compound & symmetry & system & theory & remark & result & experiment \\
\hline
rhombohedral Al1 Ga1 O6 Sc2 & R3 & (0001) biaxial strain, ε$_∥$ = +3%, ε$_⊥$ = 0 & PBEsol & doubtful & directional harmonic mean hole mass ⟨1/m$_h$*⟩⁻¹ 1.099 mₑ & - \\
tetragonal Co8 Mo1 Nb2 Ta1 & P-4m2 & - & MACE-MPA-0 (machine-learned potential) & - & average volume per atom 12.6 Å3/atom & - \\
monoclinic Br3 Li6 N1 & C2/m & - & LDA & - & average volume per atom 17.0 Å3/atom & Br3 Li6 N1 (Fm-3m): volume = 17.59 Å³/atom (diffraction) \\
trigonal C4 Ge4 Hf3 Si5 & P3m1 & P = 5 GPa & PBEsol & - & computed energy band gap 0.00 eV & - \\
Mo1 S4 W1 & - & ultrathin sheet, uniaxial ΔL/L$_0$ = +3% along the in-plane direction orthogonal to a shortest lattice vector & PBE & - & electron effective mass m* 0.37 mₑ & - \\
fluorite-type SiO$_2$ & Fm-3m & - & LDA & - & average volume per atom 7.8 Å3/atom & SiO2 (P3221): volume = 12.57 Å³/atom (diffraction) \\
AlAs & R-3m & on the lattice of AlSb & SCAN & - & density of states N(E) averaged over approximately E$_F$ ± 0.2 eV 0.525 states/eV per atom; average band velocity magnitude at E$_F$ 11.37 10⁵ m/s & - \\
β-Sn-type InSb & - & (001) biaxial strain, ε$_∥$ = +1.6%, ε$_⊥$ = 0 & PBEsol & doubtful & elastic strain energy 5.517 meV/atom & - \\
stage-2 lithiated graphite (LiC$_{12}$) & - & ε_[1-100] = +2.4%, uniaxial & PBE+D3(BJ) & - & unit-cell edge length a 4.363 Å; length of lattice vector c 7.012 Å; ρ 2.201 g/cm³; mean nearest-neighbour distance 1.500 Å; minimum distance from Li to its nearest neighbors 2.337 Å; longest Li–neighbour distance in the first coordination sphere 2.358 Å & unstrained LiC12 (P6/mmm): a = 4.288, c = 7.066 Å \\
orthorhombic Mo$_2$C & - & biaxial ε$_∥$ = +1%, (001) plane & PBEsol & - & average volume per atom 12.4 Å3/atom & - \\
CsCl-type CoAl & - & - & MACE-MPA-0 (machine-learned potential) & - & polycrystalline shear modulus in the Voigt-Reuss-Hill approximation 116.0 GPa; E$_{VRH}$ 289.1 GPa; elastic stiffness coefficient c$_{11}$ 307.1 GPa; elastic stiffness coefficient c$_{12}$ 130.8 GPa; elastic stiffness coefficient c$_{44}$ 139.4 GPa; Poisson's ratio (Voigt–Reuss–Hill average) 0.246 & Young's modulus = 294 GPa (B2) \\
rock salt TiC & Fm-3m & +2% uniaxial deformation along [001], cell otherwise fixed & PBEsol & - & mean nearest-neighbour distance 2.149 Å; minimum distance from Ti to its nearest neighbors 2.149 Å; longest Ti–neighbour distance in the first coordination sphere 2.192 Å & - \\
In4Ga3P6As & Cm & - & r²SCAN & - & average volume per atom 23.6 Å3/atom & - \\
orthorhombic Ag3 Ni3 Sn2 & Pmm2 & - & LDA & - & average volume per atom 14.8 Å3/atom & - \\
SnGe & F-43m & - & PW91 & doubtful & density of states N(E) averaged over approximately E$_F$ ± 0.2 eV 0.059 states/eV per atom & - \\
monoclinic Ge3 S4 Sn1 & Pm & keeping the SnGe$_3$Se$_4$ lattice & HSE03 & - & computed minimum vertical band gap 1.812 eV & Ge0.75Sn0.25S (Pnma): smallest direct gap = 1.43 eV (nanostructure, diffuse reflectance) \\